GaIn₃As₄ in #25, under biaxial strain of +2% in the (001) plane by PBEsol → lattice constant a 4.310 Å, lattice constant b 8.644 Å, lattice constant c 5.839 Å, density 5.449 g/cm³, mean distance to the nearest neighbour 2.566 Å, shortest distance from Ga to its first shell of neighbours 2.490 Å
TiPd2Zn in P4/mmm by PBEsol → lattice constant a 3.219 Å, lattice constant c 5.615 Å, density 9.304 g/cm³, mean distance to the nearest neighbour 2.673 Å
In₉Ni₄Tb₁₁ in #65 by PBE → lattice constant a 14.51 Å, lattice constant b 21.77 Å, lattice constant c 3.652 Å [experimental value: a = 14.401, b = 21.632, c = 3.629 Å (300 K, neutron powder diffraction, on the paper's own axes)]
Sn₄Ni₃ in #12, under biaxial strain of -0.8% in the (010) plane by PBEsol → lattice constant a 12.00 Å, lattice constant b 4.063 Å, lattice constant c 5.138 Å, density 8.944 g/cm³, mean distance to the nearest neighbour 2.558 Å, shortest distance from Ni to its first shell of neighbours 2.499 Å [experimental value: Sn4Ni3 (C2/m): a = 12.214, b = 4.06, c = 5.219 Å (diffraction, on the paper's own axes); unstrained Sn4Ni3 (C2/m): density 8.65 g/cm³ (298 K)]
body-centered cubic V, at 7.5 GPa by PBEsol → lattice constant a 2.925 Å, density 6.762 g/cm³, mean distance to the nearest neighbour 2.533 Å, shortest distance from V to its first shell of neighbours 2.533 Å, longest distance from V to its first shell of neighbours 2.533 Å, change in volume -3.507 % [experimental value: V (bcc, Im-3m) at ambient pressure: density 6110 kg/m³ (292 K); V (cubic, Im-3m) at ambient pressure: a = 3.02 Å]
Y2Ti2O5S2 in I4/mmm, at 4 GPa by r2SCAN → lattice constant a 3.748 Å, lattice constant c 22.68 Å, density 4.353 g/cm³, mean distance to the nearest neighbour 2.138 Å [experimental value: Y2Ti2O5S2 (I4/mmm) at ambient pressure: a = 3.777, c = 22.78 Å (powder X-ray diffraction)]
Bi₂Sb₄Se₂Te₇ in #8, under biaxial strain of -1.5% in the (100) plane by PBE+D3(BJ) → lattice constant a 22.39 Å, lattice constant b 4.192 Å, lattice constant c 10.04 Å, density 7.128 g/cm³, mean distance to the nearest neighbour 2.967 Å, shortest distance from Sb to its first shell of neighbours 2.813 Å
WMoGe2Si2 in P4mm by PBE → lattice constant a 3.283 Å, lattice constant c 8.081 Å, density 9.177 g/cm³, mean distance to the nearest neighbour 2.642 Å
ReMo₂WS₈, isolated sheet by PBE → lattice constant a 3.180 Å, lattice constant b 11.15 Å, mean distance to the nearest neighbour 2.398 Å, height between the outermost atoms 3.160 Å
Sn₆O in #162, at 4 GPa by PBEsol → lattice constant a 5.858 Å, lattice constant c 5.224 Å, density 7.789 g/cm³, mean distance to the nearest neighbour 2.430 Å, shortest distance from O to its first shell of neighbours 2.430 Å, longest distance from O to its first shell of neighbours 2.430 Å
SrPSe₃ in #14, under biaxial strain of -0.75% in the (001) plane by PBE → lattice constant a 7.069 Å, lattice constant b 7.837 Å, lattice constant c 12.04 Å, density 4.278 g/cm³, mean distance to the nearest neighbour 2.407 Å, shortest distance from Sr to its first shell of neighbours 3.192 Å [experimental value: SrPSe3 (P21/c): a = 6.963 Å (single crystal, single-crystal X-ray diffraction, on the paper's own axes)]
AuBr in #138, under biaxial strain of -1.6% in the (001) plane by PBE+D3(BJ) → lattice constant a 4.138 Å, lattice constant c 12.60 Å, density 8.527 g/cm³, mean distance to the nearest neighbour 2.494 Å, shortest distance from Au to its first shell of neighbours 2.494 Å, longest distance from Au to its first shell of neighbours 2.494 Å [experimental value: unstrained AuBr (P42/ncm): a = 4.296, c = 12.146 Å (diffraction); unstrained AuBr (phase not stated): density 7.9 g/cm³]
Ba3CoV2O9 in P-3m1 by PBE+U → lattice constant a 5.667 Å, lattice constant c 6.968 Å
Mn₂Ti Laves phase, uniaxially strained by -1.5% along [11̄00] by PBEsol → lattice constant a 4.632 Å, lattice constant c 7.739 Å, density 7.202 g/cm³, mean distance to the nearest neighbour 2.415 Å, shortest distance from Ti to its first shell of neighbours 2.695 Å, longest distance from Ti to its first shell of neighbours 2.894 Å [experimental value: unstrained Mn2Ti (MgZn2 type (C14), P63/mmc): a = 4.826, c = 7.924 Å]
GaTlSSe in #156, under biaxial strain of +2.25% in the (0001) plane by PBE+D3(BJ) → lattice constant a 3.953 Å, lattice constant c 15.84 Å, density 5.970 g/cm³, mean distance to the nearest neighbour 2.562 Å, shortest distance from S to its first shell of neighbours 2.459 Å, longest distance from S to its first shell of neighbours 2.604 Å
HfZrSiGeO8 in I-4m2, -3% uniaxial strain along [110] by PBE → lattice constant a 6.663 Å, lattice constant c 6.187 Å, density 6.035 g/cm³, mean distance to the nearest neighbour 1.771 Å, shortest distance from O to its first shell of neighbours 1.648 Å, longest distance from O to its first shell of neighbours 1.751 Å